Simulation summary

At the r²SCAN+U level, Li2CoCl4 in P2/m, no. 10 shows a band gap pressure coefficient of -27.7 meV/GPa, a calculated volume deformation potential of the band gap a_V of 0.76 eV, a calculated derivative of the smallest direct gap with respect to ln V of 1.03 eV, a d ln M/d ln V of 0.00 and a bulk modulus of 27.3 GPa.
At the r²SCAN level, YAg3S3 in R-3, no. 148 shows a band gap pressure coefficient of 56.0 meV/GPa, a calculated volume deformation potential of the band gap a_V of -3.92 eV, a calculated derivative of the smallest direct gap with respect to ln V of -3.92 eV and a bulk modulus of 70.1 GPa.
At the r²SCAN+U level, Sr2MnTeO6 in P21/c shows a band gap pressure coefficient of -10.2 meV/GPa, a calculated volume deformation potential of the band gap a_V of 1.37 eV, a calculated derivative of the smallest direct gap with respect to ln V of 1.37 eV, a d ln M/d ln V of 0.08 and a bulk modulus of 134 GPa.
At the r²SCAN level, BaNbF6 in C2/m, no. 12 shows a band gap pressure coefficient of -6.1 meV/GPa, a calculated volume deformation potential of the band gap a_V of 0.34 eV, a calculated derivative of the smallest direct gap with respect to ln V of 0.30 eV, a d ln M/d ln V of 0.02 and a bulk modulus of 56.2 GPa.
According to r²SCAN+U, CuNi2(PO4)2 in P-1 has a band gap pressure coefficient of 8.8 meV/GPa, a calculated volume deformation potential of the band gap a_V of -0.90 eV, a calculated derivative of the smallest direct gap with respect to ln V of -1.31 eV, a d ln M/d ln V of 0.04 and a bulk modulus of 102 GPa.
According to r²SCAN+rVV10, CaSn3Te4 in Cmmm has a band gap pressure coefficient of -63.7 meV/GPa, a calculated volume deformation potential of the band gap a_V of 2.88 eV, a calculated derivative of the smallest direct gap with respect to ln V of 2.65 eV and a bulk modulus of 45.2 GPa.
At the r²SCAN level, Mg(BF4)F in C2/c, no. 15 shows a band gap pressure coefficient of 94.7 meV/GPa, a calculated volume deformation potential of the band gap a_V of -2.38 eV, a calculated derivative of the smallest direct gap with respect to ln V of -2.26 eV and a bulk modulus of 25.1 GPa.
At the r²SCAN+rVV10 level, Te3SeO8 in P-1, no. 2 shows a band gap pressure coefficient of 35.8 meV/GPa, a calculated volume deformation potential of the band gap a_V of -1.54 eV, a calculated derivative of the smallest direct gap with respect to ln V of -1.52 eV and a bulk modulus of 43.0 GPa.
According to r²SCAN+U, CrSiF6 in P-1, no. 2 has a band gap pressure coefficient of -10.6 meV/GPa, a calculated volume deformation potential of the band gap a_V of 0.28 eV, a calculated derivative of the smallest direct gap with respect to ln V of 0.08 eV, a d ln M/d ln V of 0.00 and a bulk modulus of 26.3 GPa.
At the r²SCAN+rVV10 level, CrW2Se2S4 in R3m shows a band gap pressure coefficient of -32.5 meV/GPa, a calculated volume deformation potential of the band gap a_V of 1.21 eV, a calculated derivative of the smallest direct gap with respect to ln V of -0.73 eV, a d ln M/d ln V of 0.64 and a bulk modulus of 37.3 GPa.
At the r²SCAN level, Ca2FeN2 in C2/m, no. 12 shows a band gap pressure coefficient of -21.7 meV/GPa, a calculated volume deformation potential of the band gap a_V of 1.67 eV, a calculated derivative of the smallest direct gap with respect to ln V of 1.00 eV, a d ln M/d ln V of 0.40 and a bulk modulus of 77.3 GPa.
At the r²SCAN level, K2Zr(IO3)6 in R-3, no. 148 shows a band gap pressure coefficient of -69.6 meV/GPa, a calculated volume deformation potential of the band gap a_V of 1.87 eV, a calculated derivative of the smallest direct gap with respect to ln V of 0.79 eV and a bulk modulus of 26.9 GPa.
According to r²SCAN+rVV10, BaYAlS4 in P21/m, no. 11 has a band gap pressure coefficient of -50.1 meV/GPa, a calculated volume deformation potential of the band gap a_V of 2.20 eV, a calculated derivative of the smallest direct gap with respect to ln V of 0.63 eV and a bulk modulus of 43.9 GPa.
According to r²SCAN, Ca3P14 in P21/c, no. 14 has a band gap pressure coefficient of -59.5 meV/GPa, a calculated volume deformation potential of the band gap a_V of 1.57 eV, a calculated derivative of the smallest direct gap with respect to ln V of 3.27 eV and a bulk modulus of 26.3 GPa.
At the r²SCAN level, IrTa(PO4)3 in P1, no. 1 shows a band gap pressure coefficient of -8.2 meV/GPa, a calculated volume deformation potential of the band gap a_V of 0.53 eV, a calculated derivative of the smallest direct gap with respect to ln V of -0.30 eV, a d ln M/d ln V of 0.01 and a bulk modulus of 65.0 GPa.
At the r²SCAN level, SrSeO4 (strontium selenate) in I41/a, no. 88 shows a band gap pressure coefficient of 49.9 meV/GPa, a calculated volume deformation potential of the band gap a_V of -3.81 eV, a calculated derivative of the smallest direct gap with respect to ln V of -3.52 eV and a bulk modulus of 76.4 GPa.
At the r²SCAN level, strontium hexaaluminate (SrAl12O19) shows a band gap pressure coefficient of 30.1 meV/GPa, a calculated volume deformation potential of the band gap a_V of -6.46 eV, a calculated derivative of the smallest direct gap with respect to ln V of -6.46 eV and a bulk modulus of 215 GPa.
At the r²SCAN level, NaBaIrH6 in F-43m, no. 216 shows a band gap pressure coefficient of 18.1 meV/GPa, a calculated volume deformation potential of the band gap a_V of -0.66 eV, a calculated derivative of the smallest direct gap with respect to ln V of -0.74 eV and a bulk modulus of 36.5 GPa.
At the r²SCAN level, BaSnSi3O9 in P-6c2, no. 188 shows a band gap pressure coefficient of 57.1 meV/GPa, a calculated volume deformation potential of the band gap a_V of -6.79 eV, a calculated derivative of the smallest direct gap with respect to ln V of -6.84 eV and a bulk modulus of 119 GPa.
At the r²SCAN+rVV10 level, C8H16CuIN2 in C2221, no. 20 shows a band gap pressure coefficient of 264 meV/GPa, a calculated volume deformation potential of the band gap a_V of -2.49 eV, a calculated derivative of the smallest direct gap with respect to ln V of -2.55 eV and a bulk modulus of 9.4 GPa.
At the r²SCAN+rVV10 level, C15H13N3O2 in P-1, no. 2 shows a band gap pressure coefficient of -55.2 meV/GPa, a calculated volume deformation potential of the band gap a_V of 0.62 eV, a calculated derivative of the smallest direct gap with respect to ln V of 0.60 eV and a bulk modulus of 11.2 GPa.
According to r²SCAN, Sr2SiF8 in C2/m, no. 12 has a band gap pressure coefficient of 70.1 meV/GPa, a calculated volume deformation potential of the band gap a_V of -4.43 eV, a calculated derivative of the smallest direct gap with respect to ln V of -4.43 eV and a bulk modulus of 63.1 GPa.
At the r²SCAN level, Nb2Pd3Se8 in Pbam, no. 55 shows a band gap pressure coefficient of -60.4 meV/GPa, a calculated volume deformation potential of the band gap a_V of 1.31 eV, a calculated derivative of the smallest direct gap with respect to ln V of 1.16 eV and a bulk modulus of 21.8 GPa.
At the r²SCAN level, phenakite-type dilithium tetrafluoroberyllate shows a band gap pressure coefficient of 70.7 meV/GPa, a calculated volume deformation potential of the band gap a_V of -3.82 eV, a calculated derivative of the smallest direct gap with respect to ln V of -3.78 eV and a bulk modulus of 54.0 GPa.
According to r²SCAN, Mn(BH4)2 (manganese(II) borohydride) in I41/acd, no. 142 has a band gap pressure coefficient of -105 meV/GPa, a calculated volume deformation potential of the band gap a_V of 3.09 eV, a calculated derivative of the smallest direct gap with respect to ln V of 3.04 eV, a d ln M/d ln V of 0.08 and a bulk modulus of 29.4 GPa.
At the r²SCAN level, SrCuSbOSe2 in P21/m shows a band gap pressure coefficient of 50.0 meV/GPa, a calculated volume deformation potential of the band gap a_V of -2.55 eV, a calculated derivative of the smallest direct gap with respect to ln V of -2.68 eV and a bulk modulus of 50.9 GPa.
At the r²SCAN level, KAgCO3 in Pcca shows a band gap pressure coefficient of 19.8 meV/GPa, a calculated volume deformation potential of the band gap a_V of -0.72 eV, a calculated derivative of the smallest direct gap with respect to ln V of -0.92 eV and a bulk modulus of 36.3 GPa.
At the r²SCAN+rVV10 level, Bi3SbTe6 in R-3m, no. 166 shows a band gap pressure coefficient of -130 meV/GPa, a calculated volume deformation potential of the band gap a_V of 3.61 eV, a calculated derivative of the smallest direct gap with respect to ln V of 3.61 eV and a bulk modulus of 27.7 GPa.
At the r²SCAN level, Gd4Al4O11 in P1, no. 1 shows a band gap pressure coefficient of 6.9 meV/GPa, a calculated volume deformation potential of the band gap a_V of -1.21 eV, a calculated derivative of the smallest direct gap with respect to ln V of -1.39 eV, a d ln M/d ln V of 0.02 and a bulk modulus of 176 GPa.
At the r²SCAN level, α-strontium metasilicate shows a band gap pressure coefficient of 52.7 meV/GPa, a calculated volume deformation potential of the band gap a_V of -4.13 eV, a calculated derivative of the smallest direct gap with respect to ln V of -3.83 eV and a bulk modulus of 78.4 GPa. Experiment gives SrSiO3 (Pm-3m) a bulk modulus of 211 GPa (diamond-anvil cell P-V data).
At the r²SCAN level, Ti3W(PO4)6 in R3, no. 146 shows a band gap pressure coefficient of 24.4 meV/GPa, a calculated volume deformation potential of the band gap a_V of -1.55 eV, a calculated derivative of the smallest direct gap with respect to ln V of -1.99 eV and a bulk modulus of 63.4 GPa.
At the r²SCAN+rVV10 level, CaSn2O3 in Pnma shows a band gap pressure coefficient of -132 meV/GPa, a calculated volume deformation potential of the band gap a_V of 3.79 eV, a calculated derivative of the smallest direct gap with respect to ln V of 3.86 eV and a bulk modulus of 28.8 GPa.